Formula	Space group	System	Method	Remark	Result	experiment
monoclinic W3Re	#10	-	DFT-PBEsol	-	min. optical phonon freq. at Γ (imag. as negative) 109.2 1/cm	-
trigonal PdMn	#164	-	DFT-PBEsol	doubtful	density 10.74 g/cm^3; mean nearest-neighbor separation 2.458 Å; a-axis lattice constant 2.628 Å; cell length c 8.349 Å; ⟨dNN⟩ (Mn site, 12-fold coordination) 2.543 Å	-
TaW6	I4/mmm	-	PET-MAD-S 1.6 (machine-learned potential)	-	atomic volume 16 Å³ per atom	-
orthorhombic ZrTiCu2	#51	-	DFT-PBE	-	N(EF) 1.049 states/eV per atom	-
tungsten disulphide	-	nanosheet	GFN1-xTB (tight binding)	-	average electron effective mass 0.39 m0	-
orthorhombic SrPbZr2O6	#25	biaxially strained by +1.6% in the (010) plane	DFT (LDA)	-	calculated smallest direct gap 3.289 eV	-
tetragonal tungstic oxide	#129	-	r²SCAN+rVV10	-	bulk modulus K 180 GPa	WO3 (P21/c): bulk modulus = 27 GPa
beta-carborundum	-	+2.4% [001] uniaxial strain	RPBE	without LO-TO splitting	highest phonon wavenumber at q = 0 (without LO–TO splitting) 758 1/cm	unstrained SiC (3C (zinc blende), F-43m): highest zone-centre phonon = 797.5 cm⁻¹ (292 K, FTIR reflectance)
tetragonal barium ditelluride	#140	biaxially strained by -1% in the (001) plane	DFT-r2SCAN	-	average electron effective mass 0.39 m0	-
tetragonal HfZr2TiO8	#111	biaxially strained by -1.5% in the (001) plane	DFT-PBE	doubtful	mh* (harmonic average over directions) 2.622 m0	-
trigonal Sn3Zr3C4Ge2	#156	-	DFT (LDA)	doubtful: it includes the strain energy of another functional's geometry	E_f 0.3 eV atom⁻¹	-
rhombohedral ZnHfO3	#161	-	PET-MAD-S 1.6 (machine-learned potential)	-	min. optical phonon freq. at Γ (imag. as negative) 75.37 1/cm	-